DFT results

As measured, ZnCN2 (I-42d) has a band gap of 4.32 eV (indirect gap). When ZnCN2 [R-3m] is calculated with hybrid DFT (HSE06), the calculated E_g is 3.48 eV.
We ran DFT (r2SCAN) on Na5CuO2S [P4/mmm] and found that its calculated E_g is 2.03 eV.
When BiPdPo [P213] is calculated with r²SCAN+rVV10, the calculated E_g is 0.00 eV.
When AlLiPo2 [P-4m2] is calculated with hybrid DFT (HSE06), the calculated E_g is 1.28 eV.
We ran hybrid DFT (HSE06) on LiSGaF (GaSrLiF6) [P-31c] and found that its calculated E_g is 9.01 eV.
When LiSbC2O6 [R-3] is calculated with DD-r²SCANH with spin-orbit coupling, the calculated E_g is 5.39 eV.
We ran hybrid DFT (HSE06) on PtBaH6 [R-3m] and found that its calculated E_g is 3.71 eV.
In the lab, RbGeCl3 (P21/m) shows an optical gap of 3.9 eV (powder, UV-visible absorption edge). When rubidium germanium chloride [R3m] is calculated with hybrid DFT (HSE06), the calculated E_g is 3.26 eV.